First-principles data

We ran DFT (r2SCAN) on La$_{4}$Ti$_{3}$O$_{12}$ [R$\bar{3}$] and found that its calculated Kane energy at the minimum direct band gap is 0.23 eV.

When ordered MgTe$_{0.75}$Se$_{0.25}$ [Pmm2] is calculated with r2SCAN+rVV10, the lattice contribution to the thermal conductivity along a at room temperature (Boltzmann transport, r2SCAN functional) is 10.99 W/m-K, the lattice thermal cond. κ$_{latt}$ ∥ b (T = 300 K, r2SCAN, Boltzmann eq.) is 9.43 W/m-K, the κ$_{L}$ along c at room temperature (r2SCAN-BTE) is 9.43 W/m-K, the cutoff MFP giving half of the total lattice thermal conductivity at room temperature by the BTE with the r2SCAN meta-GGA is 109.7 nm, the average LTC at room temperature excluding isotope scattering, from r2SCAN Boltzmann transport calculations is 10.40 W/m-K and the four-phonon scattering fraction for heat-carrying modes at room temperature from the Boltzmann transport equation with r2SCAN is 15.2 %.

We ran DFT (r2SCAN) on Lu2SiI2 [R-3m] and found that its density is 6.60 g cm⁻³, its decomposition energy (negative if stable) is -27 meV/atom and its atomization energy per atom is 4.40 eV atom⁻¹.

When Hf$_{9}$W$_{4}$As [P6$_{3}$/mmc] is calculated with DFT (r2SCAN), the net spin moment is 0.0 μB/atom.

When ScPd$_{5}$Sb [P4/mmm] is calculated with DFT (r2SCAN), the volume is 17 Å³/atom.

We ran r2SCAN's bands fitted to HSE06's (with spin-orbit coupling) on Bi$_{2}$Te$_{2}$Se [R$\bar{3}$m] and found that its E$_{g}$ of the adopted band structure in HSE06 with spin-orbit interaction is 0.36 eV.

When the B20 iron germanide(1 1 0) surface is calculated with DFT (r2SCAN), the electron work function is 4.9 eV.

When the monoclinic gallium oxide(1 0 0) surface is calculated with DFT (r2SCAN), the E$_{vac}$ − E$_{VBM}$ is 7.3 eV.

We ran DFT (PBEsol) on RbOs$_{2}$O$_{6}$ [Fd$\bar{3}$m] and found that its E$_{form}$ is -1.3 eV atom⁻¹.

When Sr$_{5}$Ti$_{2}$N$_{6}$ [C2/c] is calculated with HSE06+D3, the calculated direct band gap is 2.88 eV, the density is 4.50 g cm⁻³ and the decomposition energy (negative if stable) is 51 meV/atom.

We ran r2SCAN+U on SrMnF$_{6}$ [R$\bar{3}$] (remark: the magnetic order is undecided) and found that its largest atomic magnetic moment is 2.50 Bohr magnetons, its magnetization is 0.30 T and its energy of the lowest non-ferromagnetic order relative to the ferromagnetic state is 0.0 meV per magnetic atom.

When the Ag$_{2}$ZnSiSe$_{4}$(0 1 0) surface [Pc] is calculated with DFT (r2SCAN), the E$_{vac}$ − E$_{VBM}$ is 5.9 eV.

We ran isotropic Eliashberg theory in r2SCAN on La4Ge2I3 [P-3m1] and found that its superconducting critical temperature T$_{c}$ from the isotropic Eliashberg equations is 0.0 K.

We ran DFT (PBEsol) on Ag2Pd14Te9 [I4/m] and found that its bulk modulus is 119 GPa.

We ran r2SCANh on CuGaTeSe [Cc] and found that its calculated direct band gap is 1.28 eV, its calculated E$_{gap}$ with SO coupling is 1.18 eV, its density is 5.78 g cm⁻³ and its decomposition energy (negative if stable) is 15 meV/atom. Measurements on CuGaTeSe (I-42d) find a band gap of 1.4 eV (film, optical transmittance and reflectance) and a band gap of 1.5 eV (film, optical transmittance and reflectance).

When HgCd4S5 [R3m] is calculated with DFT (r2SCAN), the modulus of rigidity is 17 GPa and the Young's modulus (Y) is 45 GPa.

We ran r2SCAN+rVV10 on the ZnSc$_{2}$O$_{4}$ spinel(1 1 1) surface and found that its γ$_{surf}$ is 1.8 J m⁻².

When Zr5In2C3 [R-3m] is calculated with DFT (r2SCAN), the λ⟨ω²⟩ (r2SCAN) is 253 meV² and the Allen–Dynes logarithmic average frequency is 22.9 meV.

When Ho3OsO7 [C2221] is calculated with DFT (r2SCAN), the density is 9.39 g cm⁻³ and the decomposition energy (negative if stable) is -17 meV/atom.

We ran hybrid DFT (HSE06) on Li$_{3}$BiO$_{4}$ [Pmn2$_{1}$] and found that its calculated band gap E$_{g}$ is 3.0 eV.

We ran r2SCAN+rVV10 on Ba$_{2}$Cd$_{3}$Bi$_{4}$ [Cmce] and found that its calculated band gap E$_{g}$ is 0.0 eV.

We ran DFT (r2SCAN) on MoAl3 [Immm] and found that its signed spin polarisation of the current (majority +, minority −) is 0.00 %, its lowest plasma frequency ω$_{p}$ along any direction is 2.81 eV, its ħω_p (largest principal component) is 3.18 eV, its ρλ figure of merit is 23.2 10⁻¹⁶ Ω m², its ρ$_{0λ}$ along the optimal transport axis is 21.3 10⁻¹⁶ Ω m² and its resistivity × electron MFP, worst axis is 28.0 10⁻¹⁶ Ω m².

When ZnWO4 [P2/c] is calculated with hybrid DFT (HSE06), the calculated band gap E$_{g}$ is 4.4 eV.

We ran r2SCAN+rVV10 on rock-salt magnesium sulfide and found that its r2SCAN-BTE phonon thermal conductivity at room temperature, maximised over all directions is 19.05 W/m-K.

When Ba$_{2}$LaNbO$_{6}$ [C2/m] is calculated with DFT (r2SCAN), the electronic part of the relative permittivity at the r²SCAN level is 4.49.

We ran Boltzmann equation in the hybrid HSE06 on CuCo4InSe8 [F-43m] and found that its relative weight of the Wigner coherence term in κ$_{lat}$ at room temperature (BTE with the HSE06 hybrid functional) is 2.08 %, its κ$_{L}$ anisotropy (max/min) at room temperature from the HSE06 phonon BTE is 1.00, its lattice thermal conductivity along the least conductive direction at room temperature (BTE, HSE06) is 9.60 W/m-K, its mode-averaged phonon linewidth normalized by frequency at room temperature with the HSE06 hybrid functional is 0.9 % and its directionally averaged HSE06 κ$_{L}$ at room temperature is 9.6 W/m-K.

When GaMoF$_{6}$ [R$\bar{3}$] is calculated with r2SCAN+U, the E$_{form}$ is -2.9 eV atom⁻¹.

When Sc$_{7}$Ru$_{2}$Te$_{2}$ [Imm2] (temperature: 300) is calculated with DFT (PBEsol) (remark: without scattering by electrons; metallic, and in good metals electrons carry most of the heat; the lattice part leaves out scattering by electrons, so may be too high), the maximum directional κ$_{lat}$ at room temperature from the phonon BTE with PBEsol force constants is 2.33 W/m-K, the orientation-averaged κ$_{ph}$ at room temperature with all elements monoisotopic, from PBEsol Boltzmann transport is 2.08 W/m-K, the a-axis lattice thermal conductivity at room temperature (BTE, PBEsol) is 2.33 W/m-K, the lattice thermal conductivity along the b axis at room temperature from the Boltzmann transport equation with PBEsol is 2.04 W/m-K and the PBEsol phonon thermal conductivity in the c direction at room temperature from the Boltzmann transport equation is 1.85 W/m-K.

When bismuth selenochloride [Pnma] is calculated with HSE06, with r2SCAN's spin-orbit correction, the calculated absorber energy bandgap (E$_{g}$) in the photodiode is 1.89 eV.

We ran r2SCAN, intrinsic part, bands filled at 300 K on zinc-blende gallium bismuthide [F$\bar{4}$3m] and found that its spin Hall conductivity (r2SCAN) is 14 ħ/e S/cm and its collinear spin Hall conductivity from r2SCAN with spins parallel to the spin current is 0 ħ/e S/cm.

We ran DFT (r2SCAN) on Zr4AlN2 [Cmcm] and found that its E$_{form}$ is -1.3 eV atom⁻¹.

We ran DFT (r2SCAN) on Pr$_{2}$SbO$_{2}$ [I4/mmm] and found that its volume is 22 Å³/atom.